Simulation summary

alpha-tin monosulfide; BLYP; longitudinal sound speed: 1.70 km/s; transverse sound speed c_T: 1.05 km/s; θ_Debye: 83.3 K [measured: longitudinal speed of sound = 3715 m/s (ultrasonic pulse echo), transverse speed of sound = 1701 m/s (ultrasonic pulse echo), Debye temperature = 190 K (effective lattice temperature seen by Sn, high-temperature region, 119Sn Mössbauer recoil-free fraction)]
silicon-I; PBE+D3; longitudinal sound speed: 8.68 km/s; transverse sound speed c_T: 5.20 km/s; θ_Debye: 629 K [measured: longitudinal speed of sound = 8.4 km/s (298 K), transverse speed of sound = 5.32 km/s (298 K, quasi-isotropic), Debye temperature = 645 K (compiled low-temperature limit)]
AuBe5-type ZrNi5; MS2; longitudinal sound speed: 6.24 km/s; transverse sound speed c_T: 3.46 km/s; θ_Debye: 499 K [measured: Debye temperature = 485 K (AuBe5 type)]
H-phase Ti2CS; rev-vdW-DF2; longitudinal sound speed: 8.90 km/s; transverse sound speed c_T: 5.43 km/s; θ_Debye: 771 K [measured: longitudinal speed of sound = 8180 m/s (polycrystal), transverse speed of sound = 5200 m/s (polycrystal), Debye temperature = 611 K (211 MAX phase, calorimetric)]